Calculated properties

(0 0 1)-oriented monoclinic ordered Hf0.5Zr0.5O2 surface [P21], 5.2-Å-thick slab / DFT-PBE / ionisation energy 3.88 eV
trigonal ordered MoS1.25Te0.75 [P3m1], selenium incorporated on the sulfur sublattice (site 1 of 5), 1 in every 20 substituted / HSEsol / calculated E_LUMO − E_HOMO 0.152 eV
monoclinic ordered Hf0.5Ti0.5SSe [Pm], ultrathin sheet, N = 2 layers / RPBE / work function φ 5.36 eV
rhombohedral Y3InN4 [R-3m], tin incorporated on the yttrium sublattice (site 1 of 2), 1 in every 12 substituted / LAK (remark: doubtful: it includes the strain energy of another functional's geometry) / substitutional energy 5.35 eV
orthorhombic ordered W0.5Mo0.5Se2 [Pmma], ultrathin sheet, N = 4 layers / PBE0@PBE / calculated energy band gap 2.03 eV; vs lab value: W0.5Mo0.5Se2 (monolayer, P63/mmc): optical gap = 1.63 eV (monolayer, 12 K, photoluminescence)
α-Fe, substitutional chromium dopant, 1 in every 32 substituted / DFT-PBE (remark: doubtful) / unit-cell parameter a 2.836 angstrom / avg. dopant–NN distance (8 neighbors) 2.453 angstrom / volumetric strain based on volume per atom 0.649 %
rhombohedral ordered Zn0.5Cd0.5SnO3 [R3] / DFT (r2SCAN) / directionally averaged hole effective mass (harmonic mean) 2.705 m₀ / Hill-averaged shear modulus G_H 48.43 GPa / E_VRH 131.6 GPa / highest Γ-point phonon frequency of the simulation cell 629.4 cm-1 / ΔH_mix relative to CdSnO3 (R-3) and ZnSnO3 (R-3) 9.557 meV per atom / Poisson's ratio (Hill) 0.358
orthorhombic MgZnSiO4 [Imma], neutral silicon vacancy, 28-atom host supercell / optB88-vdW (remark: doubtful: the run may have ended in a false, metastable or unconverged electronic or spin state) / net spin magnetization integrated over the cell 1.958 Bohr magnetons / largest atomic spin magnetic moment 0.357 Bohr magnetons
Sn3S4Se2, phosphorus incorporated on the sulfur sublattice (site 2 of 4) in a sheet, 1 in every 12 substituted / DFT-PBE (remark: doubtful: it includes the strain energy of another functional's geometry) / substitutional energy 2.00 eV
monoclinic Ge2BiSbTe5 [Cm] / PET-OMAD-S (machine-learned potential) (remark: doubtful: the cell and its end members may not have kept one structure) / ΔH_mix relative to Ge2Sb2Te5 (Cm) and Ge2Bi2Te5 (Cm) 0.089 meV per atom
(10-11)-oriented trigonal PtAs2 surface [P-3m1], 10.5-Å-thick slab / DFT-PBE / density of states within about 0.2 eV of the Fermi energy 0.423 states/eV per atom
tetragonal GaVSe4 [I-4] / DFT (LDA) (remark: doubtful: it includes the strain energy of another functional's geometry) / formation enthalpy -0.38 eV/atom